r²SCAN gives rhombohedral Pt$_{3}$Ag$_{5}$ [R$\bar{3}$m] an average volume per atom of 16.3 Å³/atom. r²SCAN gives cubic PdSb$_{3}$ [Im$\bar{3}$] an average volume per atom of 26.8 Å³/atom. r2SCAN+rVV10 predicts that hexagonal Co$_{2}$AsTe$_{2}$ [P6$_{3}$/mmc] has an average volume per atom of 18.9 Å³/atom. HSE predicts that tetragonal Ba$_{4}$HfTi$_{3}$O$_{12}$ [I4mm] has an average volume per atom of 13.2 Å³/atom. r²SCAN gives Na4SnO4 [P-1] an average volume per atom of 14.8 Å³/atom. Experimentally, it has a volume of 15.05 Å³/atom (293 K, diffraction). r²SCAN gives tetragonal Zr$_{3}$As [P4$_{2}$/n] an average volume per atom of 20.8 Å³/atom. r2SCAN+U predicts that tetragonal PbTiO3 [P4mm] has an average volume per atom of 13.2 Å³/atom. Experimentally, it has a volume of 12.68 Å³/atom (298 K, diffraction). r²SCAN predicts that rhombohedral Y$_{4}$BSe$_{3}$ [R$\bar{3}$m] has an average volume per atom of 23.0 Å³/atom. r2SCAN+rVV10 predicts that orthorhombic SmInS$_{3}$ [Pmc2$_{1}$] has an average volume per atom of 23.0 Å³/atom. r²SCAN gives K5NbO5 [Pbcm] an average volume per atom of 20.3 Å³/atom. r²SCAN gives tetragonal ZnGa$_{2}$SiAs$_{4}$ [I$\bar{4}$] an average volume per atom of 22.1 Å³/atom. r²SCAN predicts that tetragonal ThOSe [P4/nmm] has an average volume per atom of 19.2 Å³/atom. Experiment gives it a volume of 18.88 Å³/atom (100 K, diffraction).